1. LiTl2InF6 [Fm-3m]: r²SCAN orientationally averaged electronic relative permittivity εr,∞ 2.942, orientationally averaged refractive index in the long-wavelength limit 1.715, refractive index difference ne − no 0.000
2. GeSi3O8 [C2/m]: PBE orientationally averaged electronic relative permittivity εr,∞ 3.663, orientationally averaged refractive index in the long-wavelength limit 1.914
3. cubic boron arsenide: PBE orientationally averaged electronic relative permittivity εr,∞ 9.860, orientationally averaged refractive index in the long-wavelength limit 3.140, refractive index difference ne − no 0.000; vs measured: refractive index = 3.04 (zincblende, at 908 nm)
4. SiC [P3m1]: PBE+D3(BJ) orientationally averaged electronic relative permittivity εr,∞ 7.039, orientationally averaged refractive index in the long-wavelength limit 2.653, refractive index difference ne − no 0.040; vs measured: SiC (6-layer polytype, P63mc): size of the birefringence = 0.043 (at 589 nm, Thibault's sodium-light value); SiC (phase not stated): electronic permittivity = 6.7 (approximate); SiC (α, wurtzite, P63mc): refractive index = 2.65 (300 K)
5. rubidium bromide [Fm-3m], lattice parameters set to RbCl values: PBEsol orientationally averaged electronic relative permittivity εr,∞ 2.782, orientationally averaged refractive index in the long-wavelength limit 1.668, refractive index difference ne − no 0.000; vs measured: unstrained RbBr (Fm-3m): refractive index = 1.553 (single crystal, at 589 nm, 298 K); unstrained RbBr (rock-salt, Fm-3m): electronic permittivity = 2.33 (square of optical refractive index)
6. GaSc3N4 [Pmm2], P = 4 GPa: PBE orientationally averaged electronic relative permittivity εr,∞ 7.519, orientationally averaged refractive index in the long-wavelength limit 2.742
7. YSc2AlN4 [I4/mmm]: r²SCAN+D3(BJ) (remark: doubtful) orientationally averaged electronic relative permittivity εr,∞ 8.598, orientationally averaged refractive index in the long-wavelength limit 2.932
8. Al2AsSb [P-4m2]: revPBE (remark: doubtful) orientationally averaged electronic relative permittivity εr,∞ 11.23, orientationally averaged refractive index in the long-wavelength limit 3.351
9. BC2N [P2221]: PBEsol+D3(BJ) orientationally averaged electronic relative permittivity εr,∞ 5.682
10. GaAl2As3 [P3m1], +1.6% axial strain along [1-100] at fixed cross-section: PBEsol (remark: doubtful) orientationally averaged electronic relative permittivity εr,∞ 11.26, orientationally averaged refractive index in the long-wavelength limit 3.356
11. AlBN2 [P-6m2], P = 4 GPa: LDA orientationally averaged electronic relative permittivity εr,∞ 5.261
12. beta-silver aluminate, under biaxial strain of -1.2% in the (010) plane: PBEsol (remark: doubtful) orientationally averaged electronic relative permittivity εr,∞ 4.470, orientationally averaged refractive index in the long-wavelength limit 2.114